At the GGA-PBEsol level, the (010) surface plane of uranium ruthenium boride (URuB4) in Cmmm (slab thickness = 9.3 Å) shows a γ_surf of 3.2 J m⁻².
At the r²SCAN level, the (100) surface plane of YZn2Ga2 intermetallic in P4/nmm (slab thickness = 6.1 Å) shows a γ_surf of 1.2 J m⁻².
According to HISS, Tl3CdBi intermetallic in P21/m has a DOS within ~0.4 eV of E_F of 0.383 states/eV per atom.
When undoped ZnSnO3 (R-3) is measured, the band gap is 3.7 eV (powder, optical absorption). According to DD-RSH-CAM, calcium incorporated on the zinc sublattice (Ca_{Zn}) in ilmenite-type zinc metastannate in R-3 (substitution level 1/8) has a calculated largest energy gap near the Fermi level of 4.968 eV and a calculated E_LUMO − E_HOMO of 4.968 eV.
According to r²SCAN, HoRh2B2C in I4/mmm (remark: not the ground state) has a V/N of 12 Å^3/atom.
According to LDA, the (001) surface of TiMoAl4 in Imma (12.1 Å film) has a net spin moment of 0.0 Bohr magnetons per atom.
According to TM, Y4AuAl3 in P4/mmm has a DOS within ~0.2 eV of E_F of 0.669 states/eV per atom.
At the r²SCAN level, La substituting for Zr in ZrWMo2S8 in P3m1 (1 in 4) (remark: doubtful: it includes the strain energy of another functional's geometry) shows a substitutional energy of 2.3 eV.
According to r²SCAN+D3(BJ), 1T''-vanadium ditelluride (remark: doubtful) has a formation energy per atom of -0.4 eV atom⁻¹.
At the HSE level, the (001) surface plane of ZrS2 (zirconium disulfide) in Fd-3m (slab thickness = 7.7 Å) shows a conduction band minimum below the vacuum level of 4.9 eV.
According to HSE, Ba6Au3SbAs2 in Immm has an elastic-constant Debye temperature T_D of 179.0 K.
At the r²SCAN level, hafnium zirconium molybdenum oxide (HfZrMo2O10) in P-1 shows a formation energy per atom of -2.7 eV atom⁻¹.
At the HISS level, Co5RuGe2Si in Amm2 shows a calculated E_gap of 0.0 eV.
At the HSE06+D3 level, an isolated sheet of ZrP2O6F2 in P-3m1 (2L) shows a cleavage energy of 0.2 J m⁻².
According to MACE-MPA-0 (machine-learned potential), CoIn6Bi2 intermetallic in P-62m (remark: without LO-TO splitting) has a top zone-centre optical mode of 162 cm-1.
According to optB88-vdW, cobalt zirconium silicide (Co2ZrSi2) in I4/mmm has a DOS within ~0.4 eV of E_F of 0.582 states/eV per atom.
At the PET-OMat-S (machine-learned potential) level, a neutral Rb interstitial in RbScFeCl6 in P312 (27-atom cell, from the pure elements) shows a formation energy E_f of -1.4 eV.
According to r²SCAN+rVV10, the (100) surface of NdRu2Ge2 in I4/mmm (6.3 Å film) (remark: doubtful: it includes the strain energy of another functional's geometry) has a γ_surf of 2.2 J m⁻².
According to r²SCAN, β-Nb2C in P-31m has a DOS within ~0.4 eV of E_F of 0.440 states/eV per atom.
When undoped Cu2CdSnSe4 (tetragonal, I-42m) is measured, the band gap is 0.96 eV. At the HSE level, sodium incorporated on the tin sublattice (Na_{Sn}) in stannite copper cadmium tin selenide in I-42m (substitution level 1/4) shows a calculated largest energy gap near the Fermi level of 0.525 eV and a calculated E_LUMO − E_HOMO of 0.000 eV.
According to GGA-PBEsol, barium strontium sulfide (Ba2SrS3) in P-3m1 has an elastic modulus C13 of 35.02 GPa, an elastic modulus C33 of 76.80 GPa, an elastic modulus C44 of 37.28 GPa, a Voigt-Reuss-Hill Poisson ratio ν_VRH of 0.257, a longitudinal acoustic velocity (polycrystalline average) of 4.502 km s⁻¹ and a transverse acoustic velocity v_T in polycrystalline form of 2.576 km s⁻¹.
According to r²SCAN, Sr2PdCuAs2 in P-6m2 has a DOS within ~0.2 eV of E_F of 0.226 states/eV per atom.
According to r²SCAN, a neutral oxygen monovacancy (V_{O}) (site 6 of 8) in Na2Te3Mo3O16 in C2 (24-site supercell) (remark: doubtful: the result may have an error that comes from the set-up or the analysis) has a highest spin moment of any atom of 0.481 μ_B.
According to HISS, Ba substituting for Nb in δ′-NbN in P63/mmc (1 in 24) has a DOS within ~0.4 eV of E_F of 0.158 states/eV per atom.